DFT results

## WC-type molybdenum monocarbide, at 9 GPa
PBE results
minimum optical phonon frequency ω_min at the Γ point (imaginary modes negative): 548.5 cm⁻¹

## ordered Cd0.5Zn0.5Se [Pmc21], on the lattice of CdZnS2
PBE results
calculated direct band gap: 1.182 eV
observed: unstrained Cd0.5Zn0.5Se (alloy, F-43m): band gap = 2.1 eV (experimental value quoted from Adachi's 2009 compilation)

## C3 Nb2 Ta1 [Immm]
r2SCAN results
calculated band gap: 0.00 eV

## ordered W0.5Mo0.5S2, freestanding sheet
HSE06 results
calculated direct band gap: 2.209 eV

## Nb1 O4 V1 [P-4m2]
MACE-MPA-0 (machine-learned potential) results
C11: 375.2 GPa
C12: 259.3 GPa
C13: 89.26 GPa
C33: 298.0 GPa
C44: -16.71 GPa

## scandium orthoaluminate [R3c]
PBEsol results
cell volume per atom: 9.8 Å^3/atom
observed: ScAlO3 (Pnma): volume = 9.30 Å³/atom (293 K, diffraction)

## ordered Ge0.5Si0.5O2 [I-4]
PBEsol results
cell volume per atom: 15.5 Å^3/atom

## Mn2PtPd5 [P4/mmm]
r2SCAN results
net magnetic moment μ: 1.23 μB/atom

## Al1 Ga1 S3 [R-3]
PBEsol results
enthalpy of formation: -0.85 eV/atom

## Al3 Ga1 In2 N6 [Cm], -3.6% biaxial strain in the (001) plane
PBE results
distance from gallium to the furthest atom in its first coordination sphere: 2.018 Å
relative change in the (001) interplanar spacing: 2.742 %

## Al1 Ge2 Sb1 Te5 [P3m1], P3m1 order with 10% unlike pairs
rev-vdW-DF2 results
enthalpy of formation: -0.15 eV/atom

## Mo1 S2 Se2 W1 [Pm], +4.5% uniaxial strain along [100]
PBE results
calculated direct band gap: 1.445 eV
observed: Mo1 S2 Se2 W1 (alloy, P63/mmc): optical gap = 1.74 eV (nanostructure, UV-Vis absorbance)

## α-MgCl2 [R-3m]
HSE06@PBE results
calculated direct band gap: 6.964 eV
observed: band gap = 7.5 eV (estimated from Cl K X-ray emission and absorption spectra)

## K1 O6 Sc1 Zr2 [Amm2]
HSEsol results
calculated band gap: 5.07 eV

## dicesium telluride [P63/mmc]
LDA results
calculated direct band gap: 1.770 eV
observed: Cs2Te (Pnma): band gap = 3.3 eV

## diiron trisulfide [R-3c]
rSCAN results
cell volume per atom: 13.7 Å^3/atom

## Sb1 Sc1 Se2 Te1, freestanding sheet
r2SCAN results
remark: doubtful
ionization energy: 4.94 eV

## Ir2 Pt1 Ru1 Si8 [Pmm2]
revPBE results
remark: doubtful: it includes the strain energy of another functional's geometry
enthalpy of formation: -0.41 eV/atom

## F4 K1 Mn1 Rb1 [I4mm]
SevenNet-0+D3(BJ) (machine-learned potential) results
remark: without LO-TO splitting
highest-frequency Γ mode without LO–TO splitting: 385 cm⁻¹

## N2 Nb1 Ti1 [P4/mmm]
rSCAN results
remark: doubtful
average Fermi velocity: 7.592 10⁵ m/s

## thortveitite-type magnesium diarsenate [C2/m]
PBE results
remark: without LO-TO splitting
highest-frequency Γ mode without LO–TO splitting: 932 cm⁻¹
observed: highest zone-centre phonon = 1006 cm⁻¹ (powder, highest infrared absorption maximum)

## GaS [R-3m]
LDA results
orientationally averaged effective hole mass (harmonic average): 0.359 m0

## In7AlN7As [Pm]
PBEsol results
cell volume per atom: 16.0 Å^3/atom

## ordered W0.25Mo0.75N [Fmm2], +1.6% uniaxial strain along [010]
PBEsol results
calculated band gap: 0.00 eV

## Al7 Co4 Cu3 [P3m1], -0.8% uniaxial strain along [11-20]
PBE results
net magnetic moment μ: 0.23 μB/atom

## HfTi5N6 [P2/m]
GFN1-xTB (tight binding) results
cell volume per atom: 9.3 Å^3/atom

## Ni3 Pd1 Si4 [Pm], +0.75% biaxial strain in the (001) plane
PBEsol results
cell volume per atom: 12.6 Å^3/atom

## HfZr3O8 [P1], +3% uniaxial strain along [001]
PBE results
distance from hafnium to the furthest atom in its first coordination sphere: 2.313 Å
average lateral strain: -0.713 %

## In3Ga2P5 [I-4m2], +2.4% uniaxial strain along [100]
PBEsol results
calculated band gap: 0.48 eV

## Co1 Cu1 Pt2 [Pmmm]
EAM (force field) results
remark: without LO-TO splitting
highest-frequency Γ mode without LO–TO splitting: 243 cm⁻¹

## Au2 Zr1 [I4/mmm]
PBEsol results
cell volume per atom: 18.2 Å^3/atom

## TiTaAl4 [Imma]
PBEsol results
a-axis lattice constant: 3.931 Å
b-axis lattice constant: 3.933 Å
c lattice constant: 24.36 Å
crystal density: 5.939 g/cm³
mean distance to the closest neighbouring atom: 2.708 Å
shortest center-to-vertex distance in the Ta coordination polyhedron: 2.726 Å